DFT results

Q: What does MACE-MPA-0 (machine-learned potential) give for Pd$_2$Ta (I4/mmm)?
A: The V/N is 16.1 Å³ per atom.
Experiment gives Pd2Ta (Immm) a volume of 15.36 Å³/atom (diffraction).

Task: estimate the GW (G₀W₀@r2SCAN) result for CdPb$_4$STe$_4$ (R$\bar{3}$m).
Answer: calculated smallest direct gap 1.060 eV

Task: estimate the PBEsol result for SnLiTi$_2$ (Cmmm).
Answer: calculated density 5.487 g/cm^3, nearest-neighbor distance averaged over all atoms 2.787 Å and average nearest-neighbor distance around Li (CN = 12) 2.876 Å

Task: estimate the PET-OMAD-S+D3(BJ) (machine-learned potential) result for CdBaOS (P6$_3$mc).
Answer: bulk modulus B$_0$ 59 GPa

Q: What does PET-MAD-S 1.6 (machine-learned potential) give for Ba$_2$Br$_5$ (Ibam) (remark: without LO-TO splitting)?
A: The maximum zone-center phonon frequency (no LO-TO splitting) is 164 cm^-1.

Task: estimate the HSE06 result for ZnMg$_2$O$_3$ (Cc).
Answer: calculated smallest direct gap 4.148 eV

Task: estimate the PBEsol result for K2CdSnS4 (C2) (-0.8% uniaxial strain along [010]).
Answer: E$_{strain}$ 0.044 meV per atom and uniaxial stress (tension positive) -0.063 GPa

Task: estimate the HSE06 result for ordered LiTlS$_{0.5}$Te$_{1.5}$ (C2).
Answer: cell parameter a 13.86 Å, unit-cell edge length b 6.389 Å, c 6.231 Å, calculated density 5.584 g/cm^3, nearest-neighbor distance averaged over all atoms 2.594 Å and cell angle beta (conventional cell) 115.4 degrees

Task: estimate the r²SCAN result for Y2TeSe (R3m).
Answer: calculated E$_g$ 0.00 eV

Task: estimate the HSE06 result for NiScLiSi (F$\bar{4}$3m) (+1.2% (001) biaxial strain).
Answer: calculated E$_g$ 0.89 eV

Q: What does PBEsol give for Zn$_3$PtSr$_2$ (R$\bar{3}$m)?
A: The elastic constant C$_{33}$ is 95.56 GPa, the elastic constant C$_{44}$ is 30.23 GPa, the Drude ħω_p (rms average over x, y and z) is 5.261 eV, the free-carrier plasma energy in the ab plane is 5.355 eV, the unscreened plasma frequency along c is 5.066 eV and the orientation-averaged ρλ product is 11.01 10⁻¹⁶ Ω m².

Task: estimate the HSE06 result for GaSnSb (P-3m1).
Answer: bulk modulus B$_0$ 47 GPa

Q: What does PBEsol give for Bi$_3$Mg$_4$Rb (P4/mmm) (remark: doubtful: two programs disagree under PBEsol)?
A: The CBM effective mass is 0.05 m_0.

Q: What does SevenNet-0 (machine-learned potential) give for ordered BaPdSi$_{0.5}$Ge$_{2.5}$ (Amm2) (+2.4% [010]/[100] shear strain)?
A: The lowest ω$_{opt}$(Γ) (< 0 if imaginary) is 42.45 cm^-1.

Task: estimate the LDA result for PdV$_3$N (Pm$\bar{3}$m).
Answer: formation energy per atom -0.81 eV per atom

Task: estimate the HSE06+D3 result for AlBrI$_2$ (P$\bar{1}$).
Answer: calculated smallest direct gap 4.321 eV